crystal & space group & system & observed & functional & V/N [A^3/atom] \\
\hline
RhTe & P63/mmc & - & volume = 19.51 Å³/atom (diffraction) & GGA-PBE & 21.0 \\
V3Zn & Pmm2 & - & - & GGA-PBEsol & 13.2 \\
hexagonal Y$_2$O$_3$ & P$\bar{3}$m1 & (0001) plane strained biaxially by +0.5% & unstrained Y2O3 (Ia-3): volume = 14.91 Å³/atom (diffraction) & PET-OMat-S (machine-learned potential) & 13.8 \\
NiFeO3 & R32 & - & - & revPBE & 9.8 \\